## PbS (Cmcm, #63)
HSE06 hybrid DFT results
computed band gap: 1.6 eV
measured: PbS (Fm-3m): band gap = 0.41 eV (powder, diffuse reflectance)

## α-Mg2C3, under biaxial strain of +1% in the (001) plane
HSE06 hybrid DFT results
longest Mg bond length in the first coordination shell: 2.496 Å
strain perpendicular to the (001) plane: -0.766 %

## HfZnO3 (R-3, #148)
HSE06+BSE results
589 nm refractive index with excitonic contributions included: 2.160

## In2PbFeCl6 (R-3), -2.4% uniaxial strain along [11-20]
r2SCAN meta-GGA results
total magnetic moment per atom: 0.4 μB/atom